DFT results

| formula | space group | case | experimental value | theory | result |
|---|---|---|---|---|---|
| NbWO₇Cl | P1, No. 1 | - | - | r2SCAN+rVV10 | volume per atom 14.3 A^3/atom |
| gadolinium iridium hydride (GdIrH₂) | P6₃/mmc, No. 194 | element: H | - | a learned potential, harmonic, on a structure that the potential relaxed and DFT didn't | lowest Γ-point optical phonon frequency from a machine-learned potential (negative if imaginary) 56 cm^-1; ω_max(Γ) (MLIP, no LO-TO splitting) 2012 cm^-1; phonon ω_min over cell-doubling q (ML potential, < 0 if imaginary) 31 cm^-1; imaginary soft-mode frequency from an ML potential (most negative value, 0 if none) 0 cm^-1; upper limit of the phonon spectrum predicted by an ML potential 2013 cm^-1; mean phonon frequency ⟨ω⟩ (MLIP) 696 cm^-1 |
| perovskite CoCaH₃ | - | - | - | DFT (PBEsol) | volumetric mass density 4.07 g cm⁻³ |
| CeSiO4 | I41/amd | - | - | DFT (r2SCAN) | magnetic moment per atom 0.00 Bohr magnetons per atom |
| spinel cadmium aluminum selenide | - | - | density 5.13 g/cm³ (spinel, calculated from X-ray cell; phase made at 4.5 GPa and 400 C); CdAl2Se4 (I-4): band gap 3.08 eV (13 K, optical energy gap) | hybrid DFT (HSE06) | theoretical direct band gap 2.47 eV; volumetric mass density 5.01 g cm⁻³; energy relative to competing phases 46 meV/atom |
| MoSi2-type PdZr₂ | - | - | - | PBEsol with the coupling to phonons | Sommerfeld coefficient 6.21 mJ/(mol K²) |
| scandium iridium beryllium boride (ScIr₂BeB) | I4mm, No. 107 | - | - | DFT (r2SCAN) | volume per atom 13.1 A^3/atom |
| hafnium titanium antimonide (HfTi₂Sb) | I4̄, No. 82 | - | - | DFT (r2SCAN) | heat of formation -0.43 eV per atom |
| CsBiSbF7 | P1 | - | - | hybrid DFT (HSE06) | theoretical direct band gap 5.40 eV |
| calcium platinum hydride (Ca₂PtH₄) | I4/mmm, No. 139 | temperature: 600, bands: hse06, doping: 20 | - | Boltzmann transport at a constant relaxation time (r2SCAN's bands fitted to HSE06's, with spin-orbit coupling) | Seebeck coefficient at 600 K and an electron concentration of 10²⁰ cm⁻³ in the constant relaxation time approximation -205 uV/K; n-type conductivity mass at 600 K and a doping level of 10²⁰ cm⁻³ 0.19 m_e; Fermi surface complexity factor at 600 K for an electron concentration of 10²⁰ cm⁻³ 13.7; doping-optimized n-type power factor at 600 K for a 10 fs scattering time 65.3 μW/(cm K²); peak thermoelectric power factor (PF) for electrons along the most favorable axis at 600 K with a constant relaxation time of 10 fs 98.1 μW/(cm K²); best-to-worst-axis S²σ ratio at 600 K, at the electron concentration that maximises the best-axis S²σ 465.4 |
| potassium trichloride (KCl₃) | Pa3̄, No. 205 | - | - | DD-r2SCANH | energy by which the lowest direct gap exceeds the band gap with the DD-r2SCANH functional 0.03 eV |
| indium niobium oxide (InNbO₃) | R3̄, No. 148 | - | - | hybrid DFT (HSE06) | theoretical band-gap energy 1.26 eV |
| TmNi4In | F-43m | - | - | DFT (r2SCAN) | fully quasi-harmonic mean linear thermal expansivity at room temperature computed with r2SCAN 12.7 10⁻⁶/K; fraction of the positive contribution to thermal expansion canceled by modes with negative Grüneisen parameters at room temperature (r2SCAN) 0.0 % |
| Ca2PbO4 | Pbam | - | - | hybrid DFT (HSE06) | low-frequency dielectric constant 13.8 |
| calcium thorium phosphide (Ca₃Th₅P₄) | R3̄m, No. 166 | - | - | DFT (r2SCAN) | heat of formation -1.06 eV per atom |
| YHTe | P-6m2 | - | - | hybrid DFT (HSE06) | heat of formation -1.34 eV per atom |
| YP₂O₆F | Cmcm, No. 63 | - | - | DFT (r2SCAN) | high-frequency dielectric constant ε∞ 2.60; min ω_opt(Γ) -21 cm^-1; highest Γ-point phonon frequency including LO–TO splitting 1322 cm^-1 |
| K-In-Bi compound KInBi₂ | I4/mcm, No. 140 | - | - | r2SCAN+rVV10 | magnetic moment per atom 0.00 Bohr magnetons per atom |
| PbNbSe2 | P63/mmc | - | - | phonons alone in PBEsol, at 300 K | electron mean free path at room temperature 8.3 nm |
| cesium tin fluoride (CsSn₂F₅) | Fmm2, No. 42 | - | - | hybrid DFT (HSE06) | theoretical direct band gap 4.57 eV |
| Nb₂S₂BrCl | P3m1, No. 156 | - | - | vdW-DF-cx | heat of formation -1.22 eV per atom |
| Na3NbO4 | R3m | - | - | r2SCAN, of the electrons alone, at long wavelengths | refractive index n 1.724; optical birefringence 0.030 |
| barium tantalum sulfide (Ba₂TaS₄) | I4/mmm, No. 139 | - | - | r2SCAN+rVV10 | volumetric mass density 5.39 g cm⁻³; DOS at EF 0.46 per eV per atom |
| Be2PtSe3 | P-4m2 | - | - | DFT (r2SCAN) | theoretical band-gap energy 1.14 eV |
| BeOHF | Pmn2₁, No. 31 | - | - | DFT (r2SCAN) | volume per atom 8.2 A^3/atom |
| GaB₂F₇ | P1, No. 1 | - | - | an optimally tuned hybrid with spin-orbit coupling | theoretical band-gap energy 9.38 eV |
| zirconium platinum silicide (ZrPtSi) | Pnma, No. 62 | - | volume 16.17 Å³/atom (295 K, diffraction) | PBEsol, at 300 K with vibrations | atomic volume at room temperature with phonon contributions (PBEsol) 16.19 A^3/atom |
| BaCdO2 | Cmcm | - | - | DFT (r2SCAN) | volumetric mass density 5.78 g cm⁻³; energy relative to competing phases 144 meV/atom; atomization energy per atom 4.11 eV per atom |
| ScMg2Al | P4/mmm | - | - | DFT (r2SCAN) | hyperbolic bandwidth 0.00 eV; C* 5; L* 80; a* (+ red, − green) 2; CIELAB yellow-blue coordinate b* 5; minimum ħω_p over polarizations 4.41 eV |
| indium selenobromide (InSeBr) | R3m, No. 160 | - | - | r2SCAN+rVV10 | heat of formation -0.83 eV per atom |
| CsScS₂O₈ | P3̄, No. 147 | - | - | hybrid DFT (HSE06) | theoretical band-gap energy 6.80 eV |
| InGaS2 | P-1 | - | - | r2SCAN+rVV10 | highest hole effective mass in any crystal direction 1.79 m_e; energy separation between the highest and second-highest valence bands at the VBM k-point 1.30 eV; smallest vertical gap to the next band up among states near the conduction band edge 0.22 eV; smallest energy separation to the next band among states near the valence band maximum 0.91 eV; hole effective mass averaged in the layer plane 0.42 m_e |